r²SCAN run on CrZn3N4 (Pmn2_1) (remark: signs depend on the cell's orientation) finished: piezoelectric stress coefficient e15 = 0.16 C/m², piezoelectric stress coefficient e24 = 0.43 C/m², piezoelectric stress coefficient e31 = 0.47 C/m², piezoelectric stress coefficient e32 = 0.31 C/m², piezoelectric stress coefficient e33 = -0.69 C/m²
r²SCAN run on bismuth indate (R-3), evaluated at temperature T = 300 K finished: lattice thermal conductivity κ_L in the a direction = 3.4 W/(m·K), κ_lat (b axis) = 3.4 W/(m·K), lattice thermal conductivity κ_l in the c direction = 2.6 W/(m·K)
r²SCAN run on KIO2F2 (Pca21) (remark: without LO-TO splitting) finished: highest-frequency Γ mode without LO–TO splitting = 852 1/cm
r2SCAN+rVV10 and HSE06 run on AgMn2InSe4 (I-42m) finished: elastic stiffness constant C11 = 65.6 GPa, elastic stiffness constant C12 = 49.4 GPa, elastic stiffness constant C13 = 49.1 GPa, elastic stiffness constant C33 = 63.4 GPa, elastic stiffness constant C44 = 18.0 GPa, elastic stiffness constant C66 = 18.9 GPa
r2SCAN+U and HSE06 run on Nb2CoMg2O8 (C2/c) finished: total (electronic + ionic) dielectric constant = 16
r2SCAN+U run on Sr2Ni(SeO3)2Cl2 (P21/c) finished: average on-site harmonic force constant for strontium = 81 N/m, average on-site harmonic force constant for nickel = 159 N/m, average on-site harmonic force constant for selenium = 564 N/m, average on-site harmonic force constant for chlorine = 58 N/m, average on-site harmonic force constant for oxygen = 227 N/m
r2SCAN+U and HSE06 run on WNiCaSrO6 (Pc) finished: elastic stiffness constant C44 = 87.2 GPa, elastic stiffness constant C55 = 81.0 GPa, elastic stiffness constant C66 = 67.8 GPa, elastic stiffness constant C15 = 2.7 GPa, elastic stiffness constant C25 = -2.8 GPa, elastic stiffness constant C35 = 3.9 GPa
r2SCAN+rVV10 run on BiSbTe (Pnma), evaluated at temperature T = 300 K finished: lattice thermal conductivity κ_L in the a direction = 0.92 W/(m·K), κ_lat (b axis) = 2.1 W/(m·K), lattice thermal conductivity κ_l in the c direction = 0.61 W/(m·K)
r2SCAN+U run on MnOF (C2/m) finished: cell volume per atom = 11 Å³/atom
r²SCAN run on beta-TaON (P21/c) (remark: without LO-TO splitting) finished: highest-frequency Γ mode without LO–TO splitting = 845 1/cm; vs experimental value: highest zone-centre phonon = 835 cm⁻¹ (powder, Raman at ambient conditions)
r²SCAN run on Sr3GeO5 (P-43m) finished: largest component of the Pockels tensor = 4.01 pm/V, maximum electro-optic figure of merit n³r = 23.1 pm/V, maximum electro-optic figure of merit n³r/ε (ε along the field) = 2.20 pm/V, index of refraction = 1.792
HSE06 with spin–orbit coupling run on BiSb3Te6 (R-3m), hole transport finished: thermopower S with 1e+18 carriers/cm³ at 600 K = 68 uV/K, thermopower S with 1e+19 carriers/cm³ at 600 K = 201 uV/K, thermopower S with 1e+20 carriers/cm³ at 600 K = 176 uV/K, thermopower S with 1e+21 carriers/cm³ at 600 K = 46 uV/K
r2SCAN and HSE06 run on ZnAg3F6 (P2_1/c) finished: total (electronic + ionic) dielectric constant = 9
HSE run on OsK4O6 (R-3c), Os 4f7/2 core electrons finished: VBM-referenced binding energy (BE) = 53.71 eV
r2SCAN with spin–orbit coupling run on SnSr2 (Pnma) (remark: The undoped crystal's own electrons and holes change the coefficient by 10 μV/K or more up to 10¹⁸ per cm³ at 600 K and up to 10¹⁹ at 900 K, and the second set's often at heavier doping and lower temperature too. Those values, of which some even have their sign reversed, hang on the gap, and on giving electrons and holes the same relaxation time. r2SCAN usually makes a gap too narrow. HSE06 gives these bands a gap of 0.57 eV) finished: conductivity-to-relaxation-time ratio (undoped, a direction, 300 K) = 0.00012 ×10¹⁸ per Ω m s, conductivity-to-relaxation-time ratio (undoped, a direction, 600 K) = 0.036 ×10¹⁸ per Ω m s, conductivity-to-relaxation-time ratio (undoped, a direction, 900 K) = 0.31 ×10¹⁸ per Ω m s, σ_bb/τ at zero doping and T = 300 K = 0.00016 ×10¹⁸ per Ω m s, σ_bb/τ at zero doping and T = 600 K = 0.056 ×10¹⁸ per Ω m s, σ_bb/τ at zero doping and T = 900 K = 0.52 ×10¹⁸ per Ω m s
r2SCAN with spin–orbit coupling run on Na2KBN2 (I4/mmm), conduction-band electrons finished: thermopower S with 1e+18 carriers/cm³ at 600 K = -480 uV/K, thermopower S with 1e+19 carriers/cm³ at 600 K = -285 uV/K, thermopower S with 1e+20 carriers/cm³ at 600 K = -114 uV/K
r²SCAN run on Pd2Co (Immm) finished: average on-site harmonic force constant for cobalt = 99 N/m, average on-site harmonic force constant for palladium = 159 N/m
r²SCAN run on TiCrPdO6 (P4_2nm), evaluated at temperature T = 300 K finished: ω at 50% κ_ph accumulation = 89 1/cm, ω at 90% κ_ph accumulation = 250 1/cm
HSE06 with spin–orbit coupling run on barium carbonate (R3m), conduction-band electrons finished: thermopower S with 1e+18 carriers/cm³ at 600 K = -633 uV/K, thermopower S with 1e+19 carriers/cm³ at 600 K = -436 uV/K, thermopower S with 1e+20 carriers/cm³ at 600 K = -242 uV/K, thermopower S with 1e+21 carriers/cm³ at 600 K = -87 uV/K
r²SCAN run on ordered Cd0.25Zn0.75O (P3m1), evaluated at temperature T = 300 K finished: median mean free path of heat-carrying phonons = 31 nm, median group velocity of heat-carrying phonons = 2.2 km/s, median heat-carrier lifetime = 16 ps
HSE06 with spin–orbit coupling run on Ga2ZnTe3Se (P1), hole transport finished: thermopower S with 1e+18 carriers/cm³ at 600 K = 530 uV/K, thermopower S with 1e+19 carriers/cm³ at 600 K = 338 uV/K, thermopower S with 1e+20 carriers/cm³ at 600 K = 178 uV/K, thermopower S with 1e+21 carriers/cm³ at 600 K = 75 uV/K
r2SCAN+rVV10 run on Sr2ZnSbN (P21/m) finished: first-neighbor distance r(Zn–N) = 1.89 Å, first-neighbor distance r(Sr–N) = 2.47 Å, first-neighbor distance r(Zn–Sb) = 2.60 Å
r2SCAN with spin–orbit coupling run on ordered AgIn0.5Al0.5Se2 (I-4), conduction-band electrons finished: largest ratio of power factor to scattering time at 300 K = 1.4 ×10¹⁰ W/(m K² s), largest ratio of power factor to scattering time at 600 K = 3.8 ×10¹⁰ W/(m K² s), largest ratio of power factor to scattering time at 900 K = 6.8 ×10¹⁰ W/(m K² s)
r2SCAN+U run on 1:2 ordered perovskite barium nickel niobate, evaluated at temperature T = 300 K finished: ω at 50% κ_ph accumulation = 62 1/cm, ω at 90% κ_ph accumulation = 249 1/cm